γ′-CFe4 [Pm-3m] (under uniaxial strain of +2.4% in the [110] direction) was studied in PBEsol, where its density of states within about 0.2 eV of the Fermi level equals 1.013 states/eV per atom, its spin polarisation near the Fermi level equals -73.76 % and its largest spin moment on one atom equals 2.974 μB.
Within vdW-DF-cx, body-centered cubic cadmium is found to have a volume of 21.7 Å³ per atom. Measurements on Cd (P63/mmc) find a volume of 21.59 Å³/atom (diffraction).
MnP-type palladium monogermanide [Pnma] (-1% isotropic strain within the (010) plane) was studied in PET-MAD-S 1.6 (machine-learned potential), where its volume equals 16.1 Å³ per atom. When unstrained PdGe (Pnma) is measured, the volume is 15.75 Å³/atom (diffraction).
Within PBE, Co7Lu4Sn6 [Im-3m] is found to have a volume of 17.8 Å³ per atom.
Within PBEsol, AgP2Ta [R-3m] (P = 2.5 GPa) is found to have a mean Fermi velocity of 4.015 10⁵ m/s.
Within PW91, ordered Sr0.5Ca0.5TiO3 [Cmcm] (-1% isotropic strain within the (001) plane) is found to have a hole mass (harmonic mean over directions) of 1.598 m_e.
F8InLiNi2 [I422] was studied in mBJ, where its magnetic moment equals 0.33 μB per atom.
P2Re3S3 [P-62m] was studied in PBE, where its volume equals 15.1 Å³ per atom.
Al2CaO6Zr [P4/mmm] was studied in PBEsol, where its calculated smallest direct gap equals 2.440 eV.
Within PBEsol, SiW [Cmmm] is found to have a bulk modulus of 236 GPa.
Within PBE, rutile tin dioxide [P42/mnm] (under uniaxial strain of -1.5% in the [100] direction) is found to have a volume of 12.8 Å³ per atom. Experiment gives unstrained SnO2 (P42/mnm) a volume of 11.91 Å³/atom (diffraction).
TiSiO4 [Cmmm] was studied in SevenNet-l3i5 (machine-learned potential) (remark: without LO-TO splitting), where its highest zone-center phonon equals 794 cm⁻¹.
yttrium orthoaluminate (YAlO3) [R-3c] (-0.5% isotropic strain within the (0001) plane) was studied in PBEsol, where its volume equals 10.0 Å³ per atom. When unstrained YAlO3 (P63/mmc) is measured, the volume is 12.34 Å³/atom (diffraction).
Within r2SCAN, NbSi5C6 [P3m1] (+1.6% biaxial strain in the (0001) plane) is found to have a volume of 11.3 Å³ per atom.
ordered Sn0.75Si0.25O2 [R-3] was studied in PBE, where its electron effective mass equals 0.15 electron masses.
Cu3Au-type Pt3V (in the unit cell of FePt3) was studied in PBEsol, where its mean distance to the nearest neighbour equals 2.727 Å and its mean distance from the V site to its 12 nearest neighbours equals 2.727 Å.
AgInTe2 [P-421m] (+1.5% isotropic strain within the (100) plane) was studied in r2SCAN, where its volume equals 29.4 Å³ per atom. In the lab, unstrained AgInTe2 (I-42d) shows a volume of 33.02 Å³/atom (diffraction).
Within LDA, famatinite-type AsCu3Se4 (P = 1.5 GPa) is found to have a density of states within about 0.2 eV of the Fermi level of 0.289 states/eV per atom.
ordered In0.5Al0.5P [R3m] (in the unit cell of GaAlP2) was studied in PBE (remark: without LO-TO splitting), where its highest zone-center phonon equals 474 cm⁻¹.
Within SevenNet-0+D3(BJ) (machine-learned potential), antimony telluroiodide (SbTeI) [P21/c] is found to have a volume of 35.3 Å³ per atom. Measurements on SbTeI (C2/m) find a volume of 34.63 Å³/atom (diffraction).
Within PBEsol, ordered In0.5Al0.5N [I-42d] is found to have a calculated band gap of 1.37 eV. As measured, In0.5Al0.5N (alloy, wurtzite, P63mc) has an optical gap of 2.56 eV (film, sputtered on sapphire, degenerate n-type 10^20-10^21 cm-3, Burstein-Moss shifted).
MgB2SnO6 [R-3] was studied in SevenNet-l3i5 (machine-learned potential), where its volume equals 10.0 Å³ per atom. When MgB2SnO6 (R-3) is measured, the volume is 9.55 Å³/atom (diffraction).
Within PET-OMat-S+D3(BJ) (machine-learned potential), PtS4Sn [C2/m] (under uniaxial strain of -1.5% in the [001] direction) is found to have a volume of 20.7 Å³ per atom.
Ti7Ru3Al4 [P4mm] was studied in PBE, where its density of states within about 0.4 eV of the Fermi level equals 0.824 states/eV per atom.
Within PET-OMat-S (machine-learned potential), wurtzite indium antimonide [P63mc] ([0001]–[11-20] shear strain: +2.25%) is found to have a lowest optical phonon at the zone centre (negative if imaginary) of 30.33 cm⁻¹.
CoFe2Ni [Pmmm] (+2% isotropic strain within the (001) plane) was studied in PBEsol, where its density of states within about 0.2 eV of the Fermi level equals 1.340 states/eV per atom, its mean Fermi velocity equals 2.483 10⁵ m/s, its spin polarisation near the Fermi level equals 8.45 % and its largest spin moment on one atom equals 2.180 μB.
CaCrO6Y2 [R-3] was studied in MACE-MPA-0 (machine-learned potential), where its bulk modulus equals 107 GPa.
Within PBEsol, ScBN2 [P3m1] (remark: doubtful: the cell is unstable against strain in DFT) is found to have an elastic constant C11 of -222.2 GPa, an elastic constant C12 of 535.5 GPa, an elastic constant C13 of 150.2 GPa, an elastic constant C33 of 415.5 GPa and an elastic constant C44 of -124.7 GPa.
Within PBE, ordered Co2Ge0.5Sn0.5 [P-6m2] is found to have a density of 9.232 g/cm³, a mean distance to the nearest neighbour of 2.423 Å, a lattice constant a of 4.163 Å, a lattice constant c of 5.117 Å and a mean distance from the Sn site to its 11 nearest neighbours of 2.619 Å.
Within PBE+D3(BJ), LuGa3O6 [Cm] is found to have an electron effective mass of 0.26 electron masses.
Within PBE, β′-NbRu (under uniaxial strain of -2.4% in the [110] direction) is found to have a volume of 15.9 Å³ per atom. In the lab, unstrained NbRu (P4/mmm) shows a volume of 15.21 Å³/atom (diffraction).
Within SevenNet-l3i5 (machine-learned potential), C2SiV [P63mc] is found to have a bulk modulus of 234 GPa.